crystal  symmetry  observed  theory  remark  result
FeGeSe2  Pmn21  -  DFT (r2SCAN)  or more  maximum directional electron effective mass 50 m₀; m_h* along the heaviest direction 50 m₀
SrSn2GeSe4  Pm  -  r²SCAN+rVV10  -  calculated smallest direct band-gap energy E_g,dir 1.04 eV
orthorhombic Zr3N2  Fddd  -  PBEsol, quasi-harmonic to first order  -  orientationally averaged linear TEC α at T = 300 K (GGA-PBEsol) 5.7 10⁻⁶/K; mean linear CTE (300–1000 K, PBEsol) 6.7 10⁻⁶/K; Grüneisen γ (PBEsol, 300 K) 1.37; (∂P/∂T)_V at 300 K from PBEsol 3.27 MPa/K
monoclinic CaGe2O5  -  CaGe2O5 (phase not stated): density = 4.86 g/cm³  r²SCAN+rVV10  -  density ρ 4.88 g/cm3; energy relative to competing phases 8 meV atom⁻¹; cohesion energy 5.42 eV/atom
tetragonal TaIr  P4/mmm  TaIr (Pmma): volume = 15.47 Å³/atom (diffraction)  PBEsol, at 300 K with vibrations  -  vibrationally corrected PBEsol equilibrium volume at 300 K 15.72 Å3/atom
L21 HoCu2In  -  -  DFT (r2SCAN)  -  ΔH_f -0.38 eV/atom
orthorhombic KInCl3F  Pmmn  -  DFT (r2SCAN)  -  total magnetic moment per atom 0.00 μ_B/atom
tetragonal MgAs2O4  P42/mbc  -  hybrid DFT (HSE06)  -  calculated smallest direct band-gap energy E_g,dir 4.16 eV